First-principles data

DFT-r2SCAN predicts that TiPtSi (#216) has a ΔEf of -1.06 eV per atom.

PBE+D3(BJ) predicts that GaNbS2Se2 (#6) has a ΔEf of -0.68 eV per atom.

DFT-r2SCAN gives MnP-type FeAs ((010) in-plane biaxial strain of -2.4%) a maximum local spin moment of 1.799 μB. As measured, unstrained FeAs (MnP type, Pnma) has an ordered moment of 0.5 μB (for Fe, double-helical spin order).

MACE-MPA-0 (machine-learned potential) predicts that LuDyFe4 (#216) has a lowest zone-centre optic mode frequency (negative when imaginary) of 122.6 cm-1.

DFT-PBEsol predicts that KScHf2O6 (#123) (remark: doubtful) has a hole eff. mass (directional harmonic avg.) of 1.187 m_e.

PET-MAD-S 1.6 (machine-learned potential) predicts that InGaAl2N4 (I-4) (+2.4% uniaxial strain along [100], other dimensions held) has an E(ε) − E(0) of 5.664 meV per atom and an axial stress under uniaxial loading (tensile positive) of 6.413 GPa.

DFT-HSE06 gives ordered Ga0.6Al0.4Sb (#160) a theoretical VBM–CBM gap of 1.12 eV. Experiment gives Ga0.6Al0.4Sb (alloy, F-43m) a band gap of 1.16 eV (300 K, cast ingot, p-type 8.6e17 to 2.8e18 cm-3, optical).

DFT-r2SCAN gives MgInAlO4 (R3m) (+2% uniaxial strain along [1-100]) a theoretical direct band gap of 3.467 eV.

PET-MAD-S 1.6 (machine-learned potential) predicts that a sheet of Sb2Se3 (+4% in-plane biaxial strain) has an E(ε) − E(0) of 9.025 meV per atom and a mean in-plane stress (σxx + σyy)/2 (negative in compression) of 0.443 N/m.

WC predicts that a sheet of ordered Sn0.5Ge0.5Se2 has an in-plane ⟨Y2D⟩ of 63.65 N/m.

DFT-PBE predicts that Co2NiSi6 (#139) ((110) in-plane biaxial strain of +1.6%) has an average volume per atom of 13.2 Å3/atom.

DFT-r2SCAN gives TaVO5 (Pmm2) (+1.5% shear strain between [010] and [001]) a mean distance to the closest neighbouring atom of 1.799 Å, a shortest O nearest-neighbour distance of 1.600 Å and a longest O bond length in the first coordination shell of 2.044 Å.

DFT-PBEsol predicts that LiNbO3 (Cc) (at 12 GPa) has a mass density of 5.086 g/cm3, a mean distance to the closest neighbouring atom of 1.885 Å and a closest interatomic contact involving niobium of 1.873 Å. In experiments on LiNbO3 (trigonal 3m, R3c) at ambient pressure, the density is 4.64 g/cm³ (single crystal).

DFT-HSE06 predicts that GeHf5N8 (#82) has a theoretical direct band gap of 3.049 eV.

DFT-PBEsol gives NbAs (#109) an average volume per atom of 17.1 Å3/atom. When it is measured, the volume is 17.39 Å³/atom (diffraction).

DFT-PBEsol gives Zr2Ta5C7 (#12) (uniaxial strain ∥ [001]: -0.8%) a longest Zr bond length in the first coordination shell of 2.293 Å and an average Poisson strain of 0.167 %.

r²SCAN+D3(BJ) gives Al2SeS (P3m1) (+4.5% biaxial strain in the (0001) plane) a theoretical VBM–CBM gap of 1.29 eV.

HSE06@PBE gives ordered In0.25Al0.75N (#8) (uniaxial strain ∥ [001]: +1%) a theoretical direct band gap of 3.434 eV.

DFT-PBEsol gives Nb2C (Pnma) (-0.8% uniaxial strain along [010]) an electronic DOS in a window of about ±0.4 eV centered on the Fermi energy of 0.431 states/eV per atom, an E(ε) − E(0) of 1.115 meV per atom and an axial stress under uniaxial loading (tensile positive) of -3.107 GPa.

GFN1-xTB (tight binding) predicts that 4H-Ge (P63/mmc) (+0.75% biaxial strain in the (0001) plane) has an average volume per atom of 24.6 Å3/atom. In experiments on unstrained Ge (Fd-3m), the volume is 22.64 Å³/atom (298 K, diffraction).

PBE+D3(BJ) predicts that Ti2VSnSe8 (#164) ((0001) in-plane biaxial strain of -1.2%) has an electronic DOS in a window of about ±0.4 eV centered on the Fermi energy of 0.411 states/eV per atom, a spin polarization ratio near the Fermi energy of 30.02 %, a maximum local spin moment of 1.184 μB, an E(ε) − E(0) of 2.634 meV per atom and a half-trace of the in-plane stress tensor (compression negative) of -1.628 GPa.

DFT-PBE gives ordered Si0.5Ge0.5 (#6) (+2% equibiaxial strain in (001), other strain components zero) a theoretical direct band gap of 0.171 eV.

PBE+U predicts that Eu2GeS4 (#4) has an average volume per atom of 25.7 Å3/atom. As measured, Eu2GeS4 (P21/m) has a volume of 24.56 Å³/atom (diffraction).

DFT-PBE predicts that HfNbN2 (#123) has an electronic DOS in a window of about ±0.2 eV centered on the Fermi energy of 0.426 states/eV per atom.